Computed values

* MnFeHfSi2 [I-4m2]: HSE (remark: doubtful: it relaxed to a cell whose proportions differ from the given one's by over 8%) V/N 14.8 A^3/atom
* Br₃Ge [#148]: r²SCAN+D3(BJ) V/N 34.8 A^3/atom
* Ag₂InO₄ [#88]: r²SCAN V/N 12.0 A^3/atom
* K₂MnO₈SrV₂ [#164]: r²SCAN V/N 14.2 A^3/atom
* AgAlCuPt [#47]: LDA V/N 13.9 A^3/atom
* rock-salt InP [#225]: r²SCAN V/N 20.7 A^3/atom; vs observed: InP (F-43m): volume = 25.03 Å³/atom (diffraction)
* Sc2Zn [I4/mmm]: GGA-PBEsol V/N 20.1 A^3/atom
* AgF₆TlV [#216]: PET-OMat-S (machine-learned potential) V/N 18.3 A^3/atom
* Al₃BGaP₅ [#160]: GFN1-xTB (tight binding) V/N 19.8 A^3/atom
* As₂S₃Sb₄Te [#8], -1.6% uniaxial strain along [010]: rev-vdW-DF2 V/N 25.8 A^3/atom
* CoFe₂Pd [#65], +1.5% biaxial strain in the (001) plane: GGA-PBEsol V/N 12.3 A^3/atom
* HfMnPt₂ [#123]: WC V/N 15.5 A^3/atom
* AlAsNi₅ [#123]: LAK V/N 12.4 A^3/atom
* Ga₂S₄Zn [#164], at 2 GPa: rev-vdW-DF2 V/N 19.6 A^3/atom
* Mg2LaTaO6 [R-3], +3% uniaxial strain along [11-20]: r²SCAN+rVV10 V/N 12.9 A^3/atom
* AlCuHg₂Se₄ [#8], +2% uniaxial strain along [001]: r²SCAN V/N 25.7 A^3/atom
* C₂H₆N₁₀O₂ [#2], at 4 GPa: vdW-DF3-opt2 V/N 7.7 A^3/atom; vs observed: C2H6N10O2 (P-1) at ambient pressure: volume = 8.73 Å³/atom (153 K, diffraction)
* CuNiPtTi [#47], at 6 GPa: r²SCAN+SOC V/N 12.7 A^3/atom
* Al₃InLa₄Zn₄ [#6], -1.5% uniaxial strain along [100]: CHGNet 0.3.0 (machine-learned potential) V/N 23.9 A^3/atom
* Cu₂Mg₃Zn [#65]: r²SCAN V/N 15.8 A^3/atom
* HfLi₄Zn [#216]: vdW-DF-C09 V/N 15.6 A^3/atom
* Ge₃SeSn₂Te₄ [#44], +1% biaxial strain in the (001) plane: r²SCAN V/N 29.4 A^3/atom
* N₂RuZr [#12]: LDA V/N 10.3 A^3/atom
* Mg2Hg2S3Te [Pmmm]: r²SCAN V/N 21.8 A^3/atom